SrZn2As2 (P-3m1); rVV10 (remark: doubtful: the gap is so narrow that the bands may be crossed or inverted); calculated band gap 0.1 eV
AlNi (P-6m2), in the AgAl lattice; DFT-PBEsol (remark: without LO-TO splitting); maximum zone-center phonon frequency (no LO-TO splitting) 126 cm-1
YPt2 (Fd-3m); DFT (r2SCAN); enthalpy of formation -1.2 eV/atom
GaScPAs (R3m); DFT (LDA); volume per atom 24 Å³/atom
zinc-blende SiC, +2.4% strain along [110], no Poisson relaxation; rSCAN (remark: doubtful: differences from other cells or methods may come from unequal k-meshes, smearings or other settings); m_e* 0.30 m_0 [experiment: unstrained SiC (zincblende, F-43m): electron mass = 0.31 m_e]
TaKO3 (Pm-3m); GW (G0W0 from PBE); calculated E_g^dir 3.943 eV [experiment: smallest direct gap = 4.35 eV (single crystal, spectroscopic ellipsometry)]
YP6 (Pm-3m); DFT (LDA) (remark: doubtful); near-Fermi-level density of states (DOS, window half-width ≈ 0.2 eV) 0.602 states/eV per atom
IrNb (Pmma), in the WIr lattice; PW91 (remark: doubtful); ⟨v_F⟩ 4.500 10⁵ m/s